LDA run on cubic Y₃₁TiAg₃₂ (No. 229) finished: ρ = 7.39 g/cc, formation energy with respect to competing phases = 16 meV/atom, density of states at the Fermi level = 0.63 per eV per atom
r2SCAN+U run on SrLaNiTaO6 (Cm), (001) surface finished: surface energy γ = 1.27 J/m^2
r2SCAN+U run on NiFe2O4 (P4122), element: O, face: (1 1 0) finished: E_f(V_O) at the surface = 2.10 eV
r2SCAN run on CdUO4 (R-3m) finished: bulk modulus B = 170 GPa
HSE06 run on cubic Ca₃Al₃GeTaO₁₂ (No. 206) finished: computed direct band gap = 6.01 eV, ρ = 4.70 g/cc, formation energy with respect to competing phases = 8 meV/atom
r2SCAN+rVV10 run on trigonal BiCo₂O₆ (101̄1) (No. 162) finished: surface energy γ = 1.15 J/m^2
r2SCAN run on orthorhombic SrZr₃O (No. 63) finished: elongation of the Wulff polyhedron = 1.16, flatness of the minimum-surface-energy crystal shape = 1.261, percentage area of the main crystallographic form in the equilibrium habit = 31 %, average surface energy of the equilibrium crystal shape = 1.04 J/m^2, E_f of a 5 nm nanoparticle = -0.755 eV per atom, sphericity of the Wulff shape = 0.93
r2SCAN run on rhombohedral Mn₄Co₁₁Ge₅ (112̄0) (No. 166) finished: O adsorption energy (r2SCAN) = -0.86 eV, N adsorption energy (r2SCAN) = -0.94 eV, E_ads(N) − E_ads(O) (r2SCAN) = -0.079 eV
r2SCAN run on rhombohedral SrZrO₃ (strontium zirconate) (No. 160) finished: electronic contribution to the dielectric constant from r2SCAN = 4.18
the study of adsorption in HSE06 (starting from r2SCAN's structures) run on orthorhombic Ca₅Rh₁₄B₁₀ (010) (No. 69) finished: CO adsorption energy (HSE06) = -2.718 eV
r2SCAN run on Cu2Si (P-62m) finished: lowest E_f (antisite pair) = 0.49 eV
r2SCAN+rVV10 run on rhombohedral Ca₂Au₁₇ (No. 166) finished: net spin moment = 0.00 μB per atom
r2SCAN run on cubic PdPt₆Cu (110) (No. 225) finished: surface energy γ = 1.94 J/m^2
r2SCAN+rVV10 run on tetragonal Fe₇Al (No. 139) finished: E_form = -0.10 eV per atom
a Pourbaix diagram (r2SCAN+rVV10, with tabulated energies of ions and oxides) run on tetragonal Ta₂Te (No. 129), pH: 7 finished: Pourbaix decomposition energy at pH 7 and 1.23 V = 7.53 eV per atom, proportion of atoms other than O and H forming aqueous or gaseous species at 1.23 V and pH 7 = 33 %, volume ratio of oxygen-containing solid products to the parent phase at pH 7 and 1.23 V = 1.3
DD-RSH-CAM with spin-orbit coupling run on monoclinic In₂Te₂Se (No. 9) finished: computed VBM–CBM gap = 1.76 eV